Crystal & Symmetry & System & Functional & Result & measured \\
\hline
SiC (silicon carbide) & Cm & +1.6% uniaxial strain along [010] & GFN1-xTB (tight binding) & density of states within about 0.2 eV of the Fermi level 0.343 states/eV per atom; energy relative to the unstrained cell 1.178 meV/atom; uniaxial stress, positive in tension 1.945 GPa & - \\
ScTaSbP & P-6m2 & - & GGA-PBE & calculated band gap 0.0 eV & - \\
ZnHfO3 & R3c & - & GGA-PBE & calculated band gap 3.7 eV & - \\
PtNiSi & F-43m & at 2.5 GPa & GGA-PBEsol & calculated band gap 0.0 eV & PtNiSi (P-62m) at ambient pressure: band gap 0 eV (metallic, no gap) \\